Simulation summary

Formula, Symmetry, Theory, Result, experimental value
CeB4, "P4/mbm, tetragonal", AM05, magnetic moment per atom 0.00 μB per atom, -
Fe4O5, Cmcm, B3LYP, atomic volume 10.1 Å³/atom, volume = 9.94 Å³/atom (diffraction)
KNb3O8, "Cmcm, orthorhombic", SCAN, lattice parameter a 3.787 Å; unit cell dimension b 21.175 Å; cell parameter along the c axis 8.958 Å, "a = 3.799, b = 21.16, c = 8.903 Å (diffraction, on the paper's own axes)"
alpha-GeTe, -, DFT-r2SCAN, formation enthalpy -0.03 eV per atom, formation enthalpy = -32.64 kJ/mol (298 K)
inverse spinel CoFe2O4, "Imma, orthorhombic", PBE0, compression modulus 196 GPa, CoFe2O4 (Fd-3m): bulk modulus = 185.7 GPa
Cs2ZnGe3Se8, "P2_12_12_1, orthorhombic", vdW-DF2, formation enthalpy -0.66 eV per atom, -
V5Ge3, "I4/mcm, tetragonal", vdW-DF-cx, site-resolved spin magnetic moment of V 0.00 μB, -
KVO3, "Pbcm, orthorhombic", r²SCANh, lattice parameter a 5.186 Å; unit cell dimension b 10.670 Å; cell parameter along the c axis 5.640 Å, "a = 5.176, b = 10.794, c = 5.68 Å (diffraction, on the paper's own axes)"
Cs2Sb, "Pnma, orthorhombic", DFT-r2SCAN, atomic volume 49.9 Å³/atom, volume = 46.27 Å³/atom (diffraction)
δ-AuSn, -, revPBE+D3, formation enthalpy -0.12 eV per atom, formation enthalpy = -31 kJ/mol (nickel arsenide structure)
orthorhombic SrPbO3, "Pnma, orthorhombic", revTPSS, lattice parameter a 6.055 Å; unit cell dimension b 8.392 Å; cell parameter along the c axis 5.900 Å, "a = 5.951 Å (powder X-ray diffraction, on the paper's own axes)"
AlB2-type HfB2, P6/mmm, r²SCAN+D4, atomic volume 9.8 Å³/atom, volume = 9.90 Å³/atom (diffraction)